Simulation summary

MACE-MPA-0 (machine-learned potential) predicts that orthorhombic RhCu (Pmma) (ε_[010] = -1.2%, uniaxial) has a volume of 13 Å³/atom.
Tersoff (force field) predicts that hexagonal SiGe (P-6m2) (ε_[11-20] = -1.6%, uniaxial) has a volume of 21 Å³/atom.
SevenNet-l3i5 (machine-learned potential) predicts that rhombohedral GaAl₂B₂N₅ (R3m) (R3m configuration, 25% heteroatomic pairs) has a volume of 9 Å³/atom.
BLYP predicts that CoNi3Si4 (R3) has a volume of 12 Å³/atom.
PBEsol predicts that rhombohedral CuAuZn₂Ge₂ (R3m) (ε_[0001] = -3%, uniaxial) has a volume of 17 Å³/atom.
MACE-MPA-0+D3(BJ) (machine-learned potential) predicts that 2H-copper gallium oxide (biaxially strained by -0.8% in the (0001) plane) has a volume of 11 Å³/atom. Experimentally, unstrained CuGaO2 (R-3m) has a volume of 11.32 Å³/atom (diffraction).
MACE-MPA-0 (machine-learned potential) gives trigonal EuZn₂PAs (P3m1) a volume of 21 Å³/atom.
GFN1-xTB (tight binding) predicts that zinc-blende BeSe (F-43m) (-2% uniaxial strain along [110]) has a volume of 17 Å³/atom.
LDA gives orthorhombic VTaGe₄ (Pmc2₁) a volume of 16 Å³/atom.
PET-OMat-S (machine-learned potential) predicts that orthorhombic HfWO₅ (Pmn2₁) (biaxially strained by +2% in the (010) plane) (remark: doubtful) has a volume of 15 Å³/atom.
MACE-MPA-0 (machine-learned potential) predicts that trigonal ScAl₄BN₆ (P3m1) has a volume of 11 Å³/atom.
PBEsol gives tetragonal GeSn₄S₂Te₃ (I4mm) (at p = 1 GPa) a volume of 27 Å³/atom.
PBEsol predicts that tetragonal La₂S₂Te (I4/mmm) (at p = 2 GPa) has a volume of 28 Å³/atom.
MACE-MPA-0 (machine-learned potential) predicts that hexagonal KGeAsCl₂ (P-6m2) (at p = 1.5 GPa) has a volume of 29 Å³/atom.
PBE gives γ'-molybdenum monocarbide a volume of 10 Å³/atom.
SevenNet-l3i5 (machine-learned potential) predicts that trigonal cadmium germanium nitride (P3m1) has a volume of 14 Å³/atom.